DFT results

Zn₂SiO₄-II | PET-MAD-S 1.6 (machine-learned potential) | volume: 11.3 Å³/atom; vs lab value: Zn2SiO4 (R-3): volume 12.42 Å³/atom (diffraction)
Mn2Mo2Cr3Ru (Pmmm), at 3 GPa | DFT-PBEsol (remark: doubtful) | net moment: 0.34 μB/atom
In₃Ni₂Zr (P6/mmm) | PBEsol+DMFT | largest lasting moment of a d shell in the paramagnet: 0.035 μB | largest instantaneous moment of a d shell: 0.948 μB | mass enhancement of the quasiparticles: 1.146
Al₂Cu₂Pd₂TiZr (P4̄m2), +1.5% [001] uniaxial strain | r²SCAN-L | volume: 15.2 Å³/atom
SnC (P63mc), -0.8% uniaxial strain along [11-20] | optB88-vdW | hole mass (harmonic mean over directions): 0.263 m_e | energy relative to the unstrained cell: 0.753 meV/atom | uniaxial stress, positive in tension: -1.818 GPa
Sc₆AsP₄Bi (C2/m) | DFT-PBEsol | volume: 19.7 Å³/atom
Cs₂N₃Br (P4/mbm) | rSCAN (remark: doubtful) | hole mass (harmonic mean over directions): 3.274 m_e
CSe (Pnma), external pressure of 1 GPa | r²SCAN+D3(BJ) | hole mass (harmonic mean over directions): 1.520 m_e